First-principles data

formula & symmetry & method & result & experiment \\
\hline
LiPtSn & P6$_3$/mmc & the relaxation of a second structure type (r2SCAN) & ΔE$_g$^DFT (initial phase → half-Heusler) 0.00 eV; relative change in volume on going to the half-Heusler phase 12.2 % & - \\
Li$_2$MnSn$_3$O$_8$ & R$\bar{3}$m & r2SCAN with spin-orbit coupling in second variation & orbital moment m$_L$ of the most magnetic atom calculated with r²SCAN -0.001 Bohr magnetons & - \\
alpha-MnTe & P6$_3$/mmc & r2SCAN+rVV10 & V/N 24.0 Å³ per atom & volume 25.20 Å³/atom (diffraction) \\
GaTi$_2$TaO$_8$(001) & P2/m & DFT (r2SCAN) & E$_{surf}$ 0.72 J/m^2 & - \\
Li$_8$LuScTi$_4$Te$_{13}$ & P3m1 & DFT (PBEsol) & V/N 23.3 Å³ per atom & - \\
GeO$_2$ & Fd$\bar{3}$m & DD-RSH-CAM with spin-orbit coupling & calculated band gap 6.79 eV & GeO2 (rutile, P42/mnm): band gap 4.6 eV \\
Cs$_2$Ba$_2$Te$_3$ & I4/mmm & GW (G0W0 from HSE06) & calculated band gap 2.77 eV & - \\
HfGe$_2$N$_4$ & R$\bar{3}$m & DFT (r2SCAN) & E$_{form}$ -0.66 eV/atom & - \\
NbVO$_5$ & Pnma & DD-r2SCANH with spin-orbit coupling & excess of the smallest direct bandgap over the fundamental bandgap at the DD-r2SCANH level 0.03 eV & - \\
Cu$_2$CoSe$_3$ & Cc & r2SCAN+rVV10 & E$_{form}$ -0.20 eV/atom & - \\
TiRuO$_4$ & I4$_1$md & DFT (r2SCAN) & net magnetization 0.00 Bohr magnetons per atom & - \\
Ca$_2$PtGeP$_4$ & P$\bar{1}$ & DFT (r2SCAN) & density 4.73 g/cm3; signed distance to the hull of all other phases (positive above) 112 meV atom⁻¹; E$_{coh}$ per atom 4.25 eV/atom & - \\